Simulation summary

Within MS2, c-HfO$_2$ is found to have a m$_h$* (harmonic average over directions) of 0.701 mₑ. the niobium platinum sulfide NbPtS$_4$ in C2/m, no. 12 (at 1 gigapascals) was studied in optB88-vdW, where its average volume per atom equals 20 Å³/atom. ordered Cd$_{0.5}$Hg$_{0.5}$S in P4/mmm, no. 123 (lattice fixed to that of MgHgS$_2$) was studied in PET-MAD-S 1.6 (machine-learned potential), where its softest optical mode frequency at q = 0 (negative if unstable) equals 55.12 cm⁻¹. Al$_3$B$_5$N$_4$P$_4$ in Cm, no. 8 (under uniaxial strain of -4.5% in the [100] direction) was studied in PBE+D3(BJ), where its unit cell dimension a equals 11.82 Å, its lattice parameter b equals 2.809 Å, its lattice parameter c equals 11.23 Å, its density ρ equals 2.883 g/cc, its mean NN distance equals 1.708 Å and its d$_{min}$(Al–first shell) equals 1.849 Å. Within HSE03, ordered Zr$_{0.25}$Ti$_{0.75}$O$_2$ in C222, no. 21 is found to have a calculated band gap of 3.5 eV. ilmenite-type MnO$_3$Ti was studied in DFT-HSE06, where its calculated band gap equals 3.0 eV. Within DFT-PBEsol, ordered Ge$_{0.75}$Si$_{0.25}$ in P3m1, no. 156 (under uniaxial strain of -1.2% in the [1$\bar{1}$00] direction) is found to have an average volume per atom of 22 Å³/atom. B2 FeRh in Pm$\bar{3}$m, no. 221 was studied in DFT (LDA), where its mean density of states in a window of roughly ±0.2 eV centred on E$_F$ equals 1.093 states/eV per atom, its average electron speed at the Fermi level equals 2.853 10⁵ m/s, its degree of spin polarisation around E$_F$ equals -72.82 % and its max. atomic spin moment m$_s$ equals 3.165 Bohr magnetons. Experiment gives it an ordered moment of 3 μB (CsCl structure, for Fe, neutron scattering). GeMgO$_3$ in R32, no. 155 (-1.2% (0001) biaxial strain) was studied in DFT-PBEsol, where its average volume per atom equals 10 Å³/atom. As measured, unstrained GeMgO3 (C2/c) has a volume of 10.88 Å³/atom (293 K, diffraction). the gallium sulfide Ga$_2$S$_3$ in P$\bar{3}$m1, no. 164 (lattice fixed to that of In$_2$S$_3$) was studied in PET-OMat-S+D3(BJ) (machine-learned potential), where its B$_0$ equals 10 GPa. When Ga2S3 (Cc) is measured, the bulk modulus is 47 GPa (powder, high-pressure X-ray diffraction). SiPCl in Ima2 (at 1 GPa) was studied in PBE+D3(BJ), where its effective mass of electrons equals 0.63 mₑ. the hafnium tin oxide HfSn$_3$O$_8$ in C2/m, no. 12 (+0.8% (001) biaxial strain) was studied in DFT-PBEsol, where its unit cell dimension a equals 9.642 Å, its lattice parameter b equals 6.483 Å, its lattice parameter c equals 4.736 Å, its density ρ equals 7.434 g/cc, its mean NN distance equals 2.067 Å and its d$_{min}$(Hf–first shell) equals 2.078 Å. the rubidium silver oxide RbAgO in I4/mmm, no. 139 (-1% (100) biaxial strain) was studied in WC, where its average volume per atom equals 24 Å³/atom. In experiments on unstrained RbAgO (I4/mmm), the volume is 23.74 Å³/atom (diffraction). Sr2RuBiO6 in Fm-3m was studied in DFT-PBEsol (remark: not the ground state), where its average volume per atom equals 15 Å³/atom. Within SevenNet-0 (machine-learned potential), the barium zirconium niobium oxide Ba$_3$ZrNb$_2$O$_9$ in Cmmm, no. 65 (remark: without LO-TO splitting) is found to have a maximum zone-center phonon frequency (no LO-TO splitting) of 590 cm⁻¹. ordered ZnS$_{0.8}$Se$_{0.2}$ in Imm2, no. 44 was studied in SevenNet-0+D3(BJ) (machine-learned potential), where its average volume per atom equals 20 Å³/atom.